Calculated properties

compound & space group & system & method & remark & result & experimental value \\
\hline
ordered SrHf$_{0.5}$Ti$_{0.5}$O$_3$ & Amm2 & under biaxial strain of +1% in the (001) plane & DFT (PBEsol) & - & longest distance from Ti to its first shell of neighbours 1.935 Å; strain normal to the (001) plane -0.758 % & - \\
ordered HfS$_{0.5}$Se$_{1.5}$ & P3m1 & - & HSE06@PBE & - & calculated smallest direct gap 2.129 eV & HfS0.5Se1.5 (alloy, P-3m1): band gap 1.35 eV (300 K, optical absorption edge) \\
Fe$_7$Co$_5$Ni$_2$ & P2/m & uniaxially strained by +1% along [001] & MACE-MPA-0 (machine-learned potential) & - & volume 12 Å³ per atom & - \\
NaYbS$_2$ & R$\bar{3}$m & uniaxially strained by -2% along [0001] & DFT (r2SCAN) & 4f levels left out & energy relative to the unstrained cell 2.041 meV/atom; uniaxial stress, positive in tension -1.437 GPa & - \\
ordered Ga$_{0.75}$Al$_{0.25}$As & Pmm2 & under biaxial strain of +2% in the (100) plane & GFN1-xTB (tight binding) & - & volume 24 Å³ per atom & - \\
GeSi$_3$C$_3$Sn & Pm & under 2.5 GPa pressure & DFT (LDA) & - & lattice constant a 5.605 Å; lattice constant b 3.291 Å; lattice constant c 5.823 Å; density 4.818 g/cm³; mean distance to the nearest neighbour 1.958 Å; shortest distance from C to its first shell of neighbours 1.857 Å & - \\
Zr$_3$PtS$_8$ & R$\bar{3}$m & (11$\bar{2}$0) biaxial strain, ε$_∥$ = -3%, ε$_⊥$ = 0 & DFT (r2SCAN) & - & calculated band gap 0.4 eV & - \\
GaMgInO$_4$ & R3m & - & DFT (LDA) & doubtful & hole mass (harmonic mean over directions) 2.406 m_e & - \\
TaNbSb2 & Imm2 & -1.6% biaxial strain in the (100) plane & DFT (PBEsol) & - & calculated band gap 0.0 eV & - \\
In$_6$NBr$_3$ & Fm$\bar{3}$m & - & PET-OMat-S (machine-learned potential) & - & lowest optical phonon at the zone centre (negative if imaginary) -234.6 cm⁻¹ & - \\
In$_2$YAlN$_4$ & Cm & - & PET-MAD-S 1.6 (machine-learned potential) & - & volume 15 Å³ per atom & - \\
MoGeSi & P4/mmm & - & SevenNet-l3i5 (machine-learned potential) & - & shear modulus (Hill average) 75.71 GPa; Young's modulus (Hill average) 201.9 GPa; elastic constant C11 262.6 GPa; elastic constant C12 208.4 GPa; elastic constant C13 108.4 GPa; elastic constant C33 452.6 GPa & - \\
ordered CuGa$_{0.5}$Al$_{0.5}$O$_2$ & P$\bar{3}$m1 & - & DFT (LDA) & - & mean electron mass 0.55 electron masses & - \\
ordered HgS$_{0.6}$Te$_{0.4}$ & R3m & - & DFT (r2SCAN) & - & lowest optical phonon at the zone centre (negative if imaginary) 11.69 cm⁻¹ & - \\
Li$_2$NbBiO$_6$ & R$\bar{3}$ & under biaxial strain of +2.25% in the (0001) plane & DFT (PBEsol) & - & mean electron mass 0.72 electron masses & - \\
Ba2Hf2O5S & Pmmm & - & DFT (PBE) & - & mean electron mass 0.43 electron masses & - \\